DFT results

- Ga2AlB2N5 (space group R3m), at 9 GPa: sX-LDA computed smallest direct gap 4.482 eV
- AlMg2NaSe4 (space group I-42m): WC computed smallest direct gap 2.420 eV
- elemental nitrogen (N) (space group Immm): TASK computed smallest direct gap 8.667 eV; vs experimental value: N2 (Pa-3): optical gap 8.5 eV (film, 6 K, VUV absorption)
- Hf2La2O5Se2 (space group I4/mmm): hybrid DFT (HSE06) computed smallest direct gap 2.819 eV, median energy of the optical transitions 7.586 eV
- ZrSeTe (space group I212121): evGW0@r²SCAN computed smallest direct gap 2.688 eV
- HfPbS3 (space group R3c), ε_biax = -2.4% in the (0001) plane: B1WC computed smallest direct gap 2.052 eV
- Zn8Te3Se5 (space group Cm): GW (G0W0 from r²SCAN) computed smallest direct gap 2.025 eV
- Al2LuLaO6 (space group P-3m1), external pressure of 5 GPa: DD-RSH-CAM computed smallest direct gap 6.955 eV
- thallous nitrite (TlNO2) (space group P3121): DFT (PBEsol) computed smallest direct gap 1.380 eV
- TeAsBr (space group P3m1), with the lattice vectors of TeAsI: DD-r²SCANH computed smallest direct gap 1.744 eV
- C10H8N2S2 (space group P21/c), external pressure of 1 GPa: r²SCAN+D4 computed smallest direct gap 3.111 eV
- Be4CdS5 (space group P3m1): hybrid DFT (HSE06) computed smallest direct gap 2.120 eV, hole mass (harmonic mean over directions) 0.721 m_e
- InScTe3 (space group Cmc21): HSE06+D3(BJ) computed smallest direct gap 1.269 eV
- SnCa2GeO6 (space group I4/m), with the lattice vectors of Ca2TiGeO6: GW (G0W0 from PBEsol) computed smallest direct gap 4.904 eV, median energy of the optical transitions 11.89 eV
- VNbHf2O8F2 (space group Cm), external pressure of 2 GPa: r²SCANh computed smallest direct gap 4.369 eV
- C14H12O8S4 (space group P-1), [100] axis strained by +3.6%, remaining dimensions unchanged: r²SCAN+D3(BJ) computed smallest direct gap 1.030 eV
- Cs2SrCdSb2 (space group P-4m2): DD-PBE0 computed smallest direct gap 1.329 eV
- Sn2SeSO10 (space group C2), external pressure of 1.5 GPa: DFT (r2SCAN) computed smallest direct gap 3.022 eV
- Y2C3N6 (space group C2/m), +1.2% biaxial strain in the (001) plane: hybrid DFT (HSE06) computed smallest direct gap 3.823 eV
- RbPbP (space group P63mc): rSCAN computed smallest direct gap 0.821 eV
- Ca2SiSe4 (space group Cmmm): GW (G0W0 from r²SCAN) computed smallest direct gap 1.317 eV, median energy of the optical transitions 6.707 eV
- RhC6N6H3 (space group P-31m): hybrid DFT (HSE06) computed smallest direct gap 7.113 eV, hole mass (harmonic mean over directions) 2.697 m_e
- Cu4AlGa2BS8 (space group C2): DFT (PBEsol) computed smallest direct gap 1.431 eV
- CoCsC4O4 (space group I-4), ε_biax = -1% in the (001) plane: DD-r²SCANH computed smallest direct gap 6.872 eV
- Pb2Sc2O5 (space group P4/mmm), on the lattice of Ba2Sc2O5: mBEEF computed smallest direct gap 1.256 eV
- La2CdPtO6 (space group R-3), -1.2% uniaxial strain along [1-100]: hybrid DFT (HSE06) computed smallest direct gap 3.453 eV, energy relative to the unstrained cell 0.867 meV/atom, uniaxial stress, positive in tension -1.583 GPa
- C6H13ClN2 (space group Cmc21), external pressure of 3 GPa: HSE06+D3(BJ) computed smallest direct gap 6.321 eV
- C4H6N4O3Te2 (space group P-1): DFT (LDA) computed smallest direct gap 2.552 eV
- cobalt phosphoselenide (CoPSe) (space group P21/c), ε_biax = -1.2% in the (100) plane: hybrid DFT (HSE06) computed smallest direct gap 1.580 eV, energy relative to the unstrained cell 5.137 meV/atom, mean in-plane stress, positive in tension -4.652 GPa
- Ga2SiSe (space group I-42d), +3% shear strain between [100] and [001]: hybrid DFT (HSE06) computed smallest direct gap 1.809 eV, median energy of the optical transitions 4.593 eV, energy relative to the unstrained cell 3.243 meV/atom, shear stress 1.420 GPa
- ε-titanium(II) oxide, ε_biax = -1.5% in the (0001) plane: GFN1-xTB (tight binding) (remark: doubtful: the gap is so narrow that the bands may be crossed or inverted) computed smallest direct gap 0.257 eV
- BaMgAg2V2O8 (space group P-3), -0.8% uniaxial strain along [0001]: hybrid DFT (HSE06) computed smallest direct gap 4.672 eV